Task: estimate the GFN1-xTB (tight binding) result for 3R-WS2 in R3m (remark: without LO-TO splitting).
Answer: highest Γ-point phonon frequency 445 cm⁻¹
When WS2 (P63/mmc) is measured, the highest zone-centre phonon is 438.3 cm⁻¹ (powder, 300 K, infrared reflectance).

Task: estimate the PET-OMAD-S (machine-learned potential) result for VMo3C2 in Pc (+1% equibiaxial strain in (001)).
Answer: energy relative to the unstrained structure 3.517 meV per atom and mean in-plane stress (negative in compression) 4.656 GPa

Task: estimate the PBEsol result for MgSiSb2 in Pna21.
Answer: hole eff. mass (directional harmonic avg.) 0.198 m0

Task: estimate the PBE+D3(BJ) result for CuSe in P4/nmm (+1.6% equibiaxial strain in (001)).
Answer: electronic density of states near the Fermi level (within about 0.2 eV) 0.710 states/eV per atom, energy relative to the unstrained structure 2.319 meV per atom and mean in-plane stress (negative in compression) 1.382 GPa

Task: estimate the PBE result for CaTiO2Te in P4/mmm.
Answer: calculated density 4.488 g/cm³, average nearest-neighbor distance 2.344 Å, lattice parameter along the a axis 4.035 Å, lattice parameter c 5.625 Å and ⟨d_NN⟩ (Te site, 6-fold coordination) 2.840 Å

Q: What does SCAN give for CuAl in R-3m?
A: The electronic density of states near the Fermi level (within about 0.2 eV) is 0.331 states/eV per atom and the mean Fermi velocity ⟨v_F⟩ is 8.963 10⁵ m/s.

Task: estimate the rSCAN result for TaNb2N3 in P-3m1 (at 10 GPa).
Answer: electronic density of states near the Fermi level (within about 0.2 eV) 0.418 states/eV per atom

Task: estimate the HSE06@PBE result for Ga5Al3N8 in Cm.
Answer: computed band gap 3.99 eV

Q: What does PBE+D3(BJ) give for W3MoS3Se5 in Cm (-0.8% equibiaxial strain in (100))?
A: The atomic volume is 18.7 Å³ per atom.

Task: estimate the PBEsol result for Ti4Co7Ge6 in Im-3m.
Answer: lattice parameter along the a axis 7.560 Å, calculated density 7.993 g/cm³, average nearest-neighbor distance 2.435 Å, shortest Ti–X distance (X in the first shell) 2.673 Å and longest Ti bond length in the first coordination shell 2.714 Å

Q: What does PBE give for CsLiMoO4 in F-43m?
A: The formation energy is -2.21 eV/atom.

Task: estimate the LDA result for InGaSb2 in P3m1.
Answer: atomic volume 31.1 Å³ per atom

Q: What does LDA give for PtWSe4 in P2/m?
A: The electronic density of states near the Fermi level (within about 0.2 eV) is 0.543 states/eV per atom.

Task: estimate the PBE result for Ag3Zn in Pm-3m.
Answer: lattice parameter along the a axis 4.088 Å, calculated density 9.456 g/cm³ and average nearest-neighbor distance 2.890 Å

Q: What does PBEsol give for Fe2CoPdB2 in Pma2?
A: The formation energy is -0.21 eV/atom.

Task: estimate the PBE result for MgGeO3 in R32 (4 GPa) (remark: without LO-TO splitting).
Answer: highest Γ-point phonon frequency 699 cm⁻¹
Measurements on MgGeO3 (R-3) at ambient pressure find a highest zone-centre phonon of 719 cm⁻¹ (powder, 293 K, Raman spectroscopy).

Task: estimate the revPBE+D3(BJ) result for SnZnO2 in P4mm (remark: doubtful).
Answer: hole eff. mass (directional harmonic avg.) 1.140 m0

Q: What does PET-OMat-S (machine-learned potential) give for In5GaP6 in Pm?
A: The Hill shear modulus is 32.59 GPa and the aggregate Young's modulus Y (VRH) is 82.91 GPa.

Task: estimate the MACE-MPA-0+D3(BJ) (machine-learned potential) result for WMoS4 in Pm (+0.75% biaxial strain in the (001) plane).
Answer: energy relative to the unstrained structure 2.103 meV per atom and mean in-plane stress (negative in compression) 2.496 GPa

Task: estimate the LDA result for InGaTe2 in R-3m.
Answer: lowest optical phonon frequency at Γ (imaginary shown as negative) 88.42 cm⁻¹

Task: estimate the PBE+D3(BJ) result for In2SeS in P3m1 (4.5 GPa).
Answer: lattice parameter along the a axis 3.844 Å, lattice parameter c 15.53 Å, calculated density 5.694 g/cm³ and average nearest-neighbor distance 2.554 Å

Q: What does PBEsol give for CoNi4Si10 in R-3m (9 GPa)?
A: The volumetric strain is -4.735 %.

Q: What does GFN1-xTB (tight binding) give for anatase (TiO2)?
A: The relative energy (rutile phase = 0) is 68.00 meV per atom.

Q: What does PBE give for RuWMo2 in Fm-3m (on the lattice of NbWMo2)?
A: The elastic-constant Debye temperature T_D is 318.5 K.

Task: estimate the PBEsol result for B3AlIn2N6 in P31m (remark: doubtful: the cell is unstable against strain in DFT).
Answer: C11 -2157 GPa, C12 2586 GPa, C13 117.4 GPa, C33 577.0 GPa and C44 -1517 GPa

Q: What does PBE give for SnGeO4 in F-43m?
A: The total (electronic + ionic) dielectric constant is 6.4.

Q: What does PBEsol give for cubic SrTiO3?
A: The lattice parameter along the a axis is 3.896 Å, the calculated density is 5.153 g/cm³, the average nearest-neighbor distance is 2.109 Å, the shortest O–X distance (X in the first shell) is 1.948 Å and the longest O bond length in the first coordination shell is 1.948 Å.
Experiment gives it a = 3.905 Å (cubic perovskite, single crystal, XRD) and a density of 5.12 g/cm³ (293 K).

Q: What does PBE give for HgZn3Te4 in P3m1 (+3% biaxial strain in the (11-20) plane)?
A: The energy relative to the unstrained structure is 12.86 meV per atom and the mean in-plane stress (negative in compression) is 2.114 GPa.

Task: estimate the MS2 result for Cs3LaBr6 in Fm-3m (on the lattice of Cs3YBr6) (remark: doubtful).
Answer: hole eff. mass (directional harmonic avg.) 2.509 m0

Task: estimate the PET-OMat-S (machine-learned potential) result for PtNiSi4 in R-3m.
Answer: atomic volume 14.9 Å³ per atom

Task: estimate the PBEsol result for SrCaSbI in Pmmm (remark: without LO-TO splitting).
Answer: highest Γ-point phonon frequency 166 cm⁻¹

Task: estimate the PBE result for KNaO in F-43m.
Answer: lattice parameter along the a axis 6.106 Å, calculated density 2.279 g/cm³, average nearest-neighbor distance 2.644 Å, shortest Na–X distance (X in the first shell) 2.644 Å and longest Na bond length in the first coordination shell 2.644 Å